Compound & Space group & Case & Theory & Remark & Result & expt. \\
\hline
Co2NiAl4 & P4/mmm, no. 123 & - & r2SCAN & - & net magnetic moment μ 0.00 μ_B/atom & - \\
GeVO4 & P-421m & - & r2SCAN+U & - & rigidity modulus 144 GPa; Young modulus 364 GPa & - \\
Sc8Ni5Ga3 & Pm-3m, no. 221 & (211) surface, spin polarization neglected & PBEsol & - & E_vac − EF 3.49 eV & - \\
Ta6Co6Si & P6_3/mmc, no. 194 & - & r2SCAN+DMFT at 600 K with a fixed double counting & - & relative DMFT spectral weight of the magnetic ions at the poorer gap edge (taken as 0 for no gap or a gap set by a wide band) 0.00 % & - \\
rhenium diboride & R-3m, no. 166 & - & r2SCAN & - & rigidity modulus 290.7 GPa; Young modulus 682 GPa & ReB2 (P63/mmc): shear modulus = 276 GPa (polycrystal, 300 K, resonant ultrasound spectroscopy), Young's modulus = 712 GPa (polycrystal, nanoindentation) \\
LaGaWO6 & P-31c, no. 163 & - & r2SCAN & - & ρ 6.80 g/cm³; energy relative to competing phases 64 meV per atom; E_coh 6.24 eV per atom & - \\
tulameenite (FePt2Cu) & - & (103) surface & r2SCAN & - & surface energy σ 1.95 J m-2 & - \\
Sr2Cu2IrO5 & C2/m, no. 12 & - & r2SCAN & the magnetic order is undecided & net magnetic moment μ 0.00 μ_B/atom & - \\
AgFeF5 & C2/m & - & HSE06 & - & V/N 14.8 Å3/atom & - \\
Pd8Si & P4/mmm, no. 123 & - & r2SCAN & the magnetic order is undecided & net magnetic moment μ 0.08 μ_B/atom & - \\
RhIn3 & P4_2/mnm, no. 136 & - & r2SCAN & - & formation enthalpy -0.39 eV per atom & - \\
Mo9O26 & P2/c, no. 13 & - & r2SCAN+U & - & ρ 4.24 g/cm³; energy relative to competing phases -1 meV per atom & - \\
cubic strontium titanium oxide & Pm-3m, no. 221 & - & r2SCAN & - & compression modulus 190 GPa & bulk modulus = 177 GPa (cubic perovskite, 298 K) \\
Sr2LaTaO6 & P2_1, no. 4 & - & r2SCAN & - & ρ 6.56 g/cm³; energy relative to competing phases -3 meV per atom; E_coh 6.63 eV per atom & - \\
Ba3Ru2P4 & C2/c, no. 15 & - & r2SCAN & - & ρ 5.24 g/cm³; energy relative to competing phases 154 meV per atom; E_coh 4.58 eV per atom; total density of states (TDOS) at EF 0.25 per eV per atom & - \\
CaLaMnTaO6 & P21 & - & r2SCAN+U & - & calculated smallest direct gap 3.16 eV & - \\
Sr2Ta4H13 & F-43m, no. 216 & - & r2SCAN & - & V/N 9.6 Å3/atom & - \\
NiAl2ZrN4 & R3m, no. 160 & - & r2SCAN & - & V/N 10.8 Å3/atom & - \\
MnCo2AlGe2 & P-3m1 & - & r2SCAN & - & largest local moment 3.51 μB; magnetisation μ0M 0.69 T; magnitude of the spin polarization at the Fermi level 21 %; FM stabilisation energy against the most favourable competing order 21 meV per magnetic atom & - \\
ZrCo3Rh4 & P4/mmm & - & r2SCAN & - & compression modulus 208 GPa & - \\
Lu2FeCoC2 & P42/mcm & - & r2SCAN & - & largest local moment 1.86 μB; magnetisation μ0M 0.00 T; magnitude of the spin polarization at the Fermi level 0.00 %; FM stabilisation energy against the most favourable competing order -145 meV per magnetic atom & - \\
CaY2Po4 & Cmcm & - & HSE06 & - & calculated smallest direct gap 1.29 eV & - \\
iron(III) phosphate & Pbca, no. 61 & - & r2SCAN+U & - & net magnetic moment μ 0.00 μ_B/atom & - \\
SrTi2H6 & R-3m, no. 166 & - & r2SCAN+rVV10 & - & ρ 3.70 g/cm³; energy relative to competing phases 70 meV per atom; E_coh 3.40 eV per atom; total density of states (TDOS) at EF 0.15 per eV per atom & - \\